{"compound": "tetragonal SrCd₄Ge₃", "space_group": "P4/mmm", "method": "PBEsol", "bulk modulus [GPa]": 55}
{"compound": "triclinic C₄H₄AlI₃N₂", "space_group": "P1̄", "system": "using the C₄H₄GaI₃N₂ cell parameters", "method": "HSE06+D3(BJ)", "remark": "doubtful", "hole mass (harmonic mean over directions) [m_e]": 2.072}
{"compound": "orthorhombic KNp₂Te₆", "space_group": "Immm", "method": "r²SCAN+SOC", "density of states within about 0.2 eV of the Fermi level [states/eV per atom]": 0.579, "largest orbital moment on one atom, in size [μB]": 1.463}
{"compound": "triclinic C₄H₁₂I₄N₂", "space_group": "P1̄", "method": "r²SCAN+rVV10", "remark": "doubtful", "mean electron mass [m_e]": 1.26}
{"compound": "MoS3", "space_group": "Cmcm", "method": "rVV10", "density of states within about 0.2 eV of the Fermi level [states/eV per atom]": 0.416}
{"compound": "trigonal silver thiogallate", "space_group": "P3m1", "observed": "AgGaS2 (I-42d): formation enthalpy = -302.8 kJ/mol (298 K, EMF)", "method": "MACE-MPA-0 (machine-learned potential)", "energy of formation [eV/atom]": -0.4}
{"compound": "monoclinic Ba₄RhAu", "space_group": "C2/m", "method": "HSE06", "remark": "without LO-TO splitting", "top optical phonon [cm-1]": 98}
{"compound": "LaGa2", "space_group": "P6/mmm", "observed": "volume = 23.71 Å³/atom (diffraction)", "method": "PBEsol", "volume [Å³/atom]": 23}
{"compound": "hexagonal Sc₃O", "space_group": "P6₃22", "system": "(0001)-plane biaxial strain: +1.5%", "method": "HSE06", "density of states within about 0.2 eV of the Fermi level [states/eV per atom]": 0.603}
{"compound": "rhombohedral lithium gallium oxide", "space_group": "R3̄m", "observed": "LiGaO2 (Pna21): volume = 10.75 Å³/atom (diffraction)", "method": "HSE06", "volume [Å³/atom]": 11}
{"compound": "monoclinic B₄N₂PSb", "space_group": "Cm", "system": "(100)-plane biaxial strain: -2%", "method": "rev-vdW-DF2", "volume [Å³/atom]": 11}
{"compound": "NaBiTi2O6", "space_group": "C2/c", "method": "PBEsol", "hole mass (harmonic mean over directions) [m_e]": 3.444, "shear modulus (Hill average) [GPa]": 22.11, "Young's modulus (Hill average) [GPa]": 58.33, "Poisson's ratio (Hill average)": 0.319, "longitudinal speed of sound in a polycrystal [km/s]": 4.259}